{"formula": "Cu3Au-type MnPt3", "xc": "vdW-DF-C09", "magnetic moment [Bohr magnetons per atom]": 1.04, "experiment": "saturation moment per atom = 1.01 μB"}
{"formula": "cochromite (CoCr2O4)", "xc": "GGA-PBEsol", "volumetric mass density [g/cc]": 5.403, "average nearest-neighbor distance ⟨d_NN⟩ [Å]": 1.948, "lattice parameter along the a axis [Å]": 8.232, "average nearest-neighbor distance at the 4-coordinate Co site [Å]": 1.939, "experiment": "density = 5.14 g/cm³ (298 K), a = 8.34 Å (H1_1 (spinel type), diffraction)"}
{"formula": "PbCdSe2", "sg": "P4/mmm", "case": "at 1.5 gigapascals", "xc": "LDA", "DOS within ~0.2 eV of E_F [states/eV per atom]": 0.180, "mean Fermi speed [10⁵ m/s]": 6.232}
{"formula": "Sr3NBi", "sg": "Pm-3m", "xc": "r²SCAN", "mean atomic volume [A^3/atom]": 28.6}
{"formula": "Cd3Zn5", "sg": "Pmm2", "xc": "PET-MAD-S 1.6 (machine-learned potential)", "remark": "doubtful: it relaxed to a cell whose proportions differ from the given one's by over 8%", "G_VRH [GPa]": 25.33, "Hill-averaged Young's modulus [GPa]": 67.78}
{"formula": "SnGeSi10", "sg": "Cm", "case": "-3% equibiaxial strain in (100)", "xc": "r²SCAN", "calculated energy gap [eV]": 0.40}
{"formula": "L12 MnPd3", "sg": "Pm-3m", "xc": "GGA-PBE", "mean atomic volume [A^3/atom]": 15.1, "experiment": "MnPd3 (I4/mmm): volume = 14.83 Å³/atom (diffraction)"}
{"formula": "WMoSe2Te2", "sg": "Imm2", "case": "under uniaxial strain of +3% in the [001] direction", "xc": "PBE+D3(BJ)", "mean atomic volume [A^3/atom]": 22.5}
{"formula": "Ag5InSn2", "sg": "Pmm2", "case": "+0.8% biaxial strain in the (010) plane", "xc": "PET-OMAD-S (machine-learned potential)", "mean atomic volume [A^3/atom]": 19.4}
{"formula": "NiFe", "sg": "R-3m", "xc": "GGA-PBE", "DOS within ~0.2 eV of E_F [states/eV per atom]": 0.909, "mean Fermi speed [10⁵ m/s]": 3.432, "degree of spin polarisation around E_F [%]": -62.39, "maximum local spin moment [μB]": 2.551, "experiment": "Fe0.5Ni0.5 (alloy, Fm-3m): ordered moment = 2.6 μB (for Fe, neutron diffraction and magnetometry)"}
{"formula": "CdBr2", "case": "2D form, +1.5% equibiaxial in-plane strain", "xc": "GGA-PBEsol", "wavenumber of the lowest-lying optical phonon at the Brillouin zone centre (negative if imaginary) [cm^-1]": 74.69}
{"formula": "CrNbSe4", "sg": "P-6m2", "xc": "GGA-PBE", "remark": "doubtful", "DOS within ~0.2 eV of E_F [states/eV per atom]": 0.482}